Simulation summary

| Compound | Symmetry | System | Theory | Remark | Result | experimental value |
|---|---|---|---|---|---|---|
| RbCrTeO6 | P312 | at 5 GPa | GGA-PBEsol | - | highest spin moment of any atom 0.974 Bohr magnetons | - |
| CrMn2I6 | No. 12 | +1% biaxial strain in the (001) plane | rev-vdW-DF2 | - | highest spin moment of any atom 4.337 Bohr magnetons; energy difference ΔE with respect to the unstrained lattice 1.115 meV per atom; half-trace of the in-plane stress tensor (compression negative) 0.565 GPa | - |
| NpBr4 | I41/amd | +2.25% biaxial strain in the (100) plane | r²SCAN | - | highest spin moment of any atom 3.097 Bohr magnetons; energy difference ΔE with respect to the unstrained lattice 6.359 meV per atom; half-trace of the in-plane stress tensor (compression negative) 1.340 GPa | - |
| K2MnCl4Br2 | No. 139 | - | GGA-PBEsol | - | highest spin moment of any atom 2.877 Bohr magnetons; spin-orbit-induced magnetic anisotropy energy (positive for an easy axis) -0.043 meV per atom; MAE per unit volume (positive for easy-axis anisotropy) -0.265 MJ/m³; mL (most magnetic element) -0.005 Bohr magnetons | - |
| LiMgFeO3 | No. 44 | +1.5% uniaxial strain along [001] | r²SCAN | - | highest spin moment of any atom 4.040 Bohr magnetons; energy difference ΔE with respect to the unstrained lattice 1.313 meV per atom; tension-positive uniaxial stress 3.487 GPa | - |
| Er2CCl2 | No. 164 | - | rVV10 | - | highest spin moment of any atom 2.832 Bohr magnetons | - |
| Co5Pd4Ni | No. 156 | +2% uniaxial strain along [1-100] | GGA-PBEsol | - | highest spin moment of any atom 1.921 Bohr magnetons; tension-positive uniaxial stress 4.793 GPa | - |
| VZr3Se5Te3 | P3m1 | on the lattice of VPt3Se5Te3 | HSE | - | highest spin moment of any atom 1.944 Bohr magnetons | - |
| Ta3MoO8 | No. 139 | - | HSE | - | highest spin moment of any atom 1.543 Bohr magnetons | - |
| Ru2FeAl | No. 225 | spins up-up-down-down | LDA | - | highest spin moment of any atom 2.334 Bohr magnetons | - |
| CoIr5Si3 | I-4m2 | - | LDA | doubtful | highest spin moment of any atom 0.001 Bohr magnetons | - |
| Th3P4-type Sm3S4 | - | on the lattice of La3S4 | GGA-PBEsol | - | highest spin moment of any atom 5.387 Bohr magnetons | - |
| Mn3B7O13Br | F-43c | spins up-up-down | PBEsol+U | - | highest spin moment of any atom 4.163 Bohr magnetons; E − E(FM start) -0.685 meV per Mn atom | - |
| LaMnSbO6 | No. 149 | -2% biaxial strain in the (0001) plane | PBEsol+SOC | - | highest spin moment of any atom 2.674 Bohr magnetons; maximum absolute site-resolved orbital moment m_orb 0.021 Bohr magnetons | - |
| BaLaFe4O7 | No. 82 | - | GGA-PBEsol | - | highest spin moment of any atom 3.596 Bohr magnetons | - |
| BiFeO3 | P4mm | +2.4% uniaxial strain along [110] | PBEsol+U | - | highest spin moment of any atom 3.990 Bohr magnetons | unstrained BiFeO3 (R3c): ordered moment 3.75 μB (for Fe) |
| TiVHf2S8 | No. 164 | - | PBEsol+SOC | - | highest spin moment of any atom 1.112 Bohr magnetons; maximum absolute site-resolved orbital moment m_orb 0.012 Bohr magnetons | - |
| VSnS2Se2 | P-3m1 | - | HSE | - | highest spin moment of any atom 1.388 Bohr magnetons | - |
| SrMnSb2 | P4/nmm | +1.5% biaxial strain in the (001) plane | r²SCAN | - | highest spin moment of any atom 4.285 Bohr magnetons; energy difference ΔE with respect to the unstrained lattice 3.902 meV per atom; half-trace of the in-plane stress tensor (compression negative) 1.443 GPa | unstrained SrMnSb2 (orthorhombic Pnma): ordered moment 4 μB (single crystal, for Mn, 80 K, single-crystal neutron diffraction) |
| BaMn2As2O | No. 123 | spins up-up-down | HSE | - | highest spin moment of any atom 4.074 Bohr magnetons | - |
| RaMnTeO6 | No. 149 | at 4 GPa | HSE | - | highest spin moment of any atom 2.915 Bohr magnetons | - |
| BaAgCrTe3 | P21/m | spins alternating (010) planes | GGA-PBEsol | - | highest spin moment of any atom 3.053 Bohr magnetons; total energy with respect to the ferromagnetically initialized calculation 24.43 meV per Cr atom | - |
| Ca2OsBiO6 | No. 148 | -1% biaxial strain in the (0001) plane | LMBJ | - | highest spin moment of any atom 2.445 Bohr magnetons | - |
| MnC18N5H16O4 | P-1 | - | r²SCAN | - | highest spin moment of any atom 3.638 Bohr magnetons | - |
| defect chalcopyrite CoGa2S4 | - | spins parallel | GGA-PBEsol | - | highest spin moment of any atom 2.122 Bohr magnetons | - |
| C10H2CuF12O4 | No. 2 | - | optB86b-vdW+U+SOC | - | highest spin moment of any atom 0.653 Bohr magnetons; maximum absolute site-resolved orbital moment m_orb 0.037 Bohr magnetons | - |
| VOF2 | No. 44 | spins up-up-down-down | rev-vdW-DF2 | - | highest spin moment of any atom 1.026 Bohr magnetons; relative energy (FM start = 0) -0.264 meV per V atom | - |
| K2LiTiCl6 | No. 164 | - | GGA-PBEsol | - | highest spin moment of any atom 0.823 Bohr magnetons | - |
| MgV2O5 | No. 63 | +1.2% uniaxial strain along [001] | vdW-DF-cx | - | highest spin moment of any atom 0.990 Bohr magnetons | - |
| EuI3O9 | P21/c | - | HSE | - | highest spin moment of any atom 5.963 Bohr magnetons | - |
| cubic perovskite KNiF3 | - | -1.5% biaxial strain in the (001) plane | GGA-PBEsol | - | highest spin moment of any atom 1.487 Bohr magnetons; energy difference ΔE with respect to the unstrained lattice 4.122 meV per atom; half-trace of the in-plane stress tensor (compression negative) -3.114 GPa | unstrained KNiF3 (perovskite, Pm-3m): ordered moment 2.2 μB (for Ni) |
| C4H12Br4FeP | No. 216 | - | r²SCAN | - | highest spin moment of any atom 3.836 Bohr magnetons | - |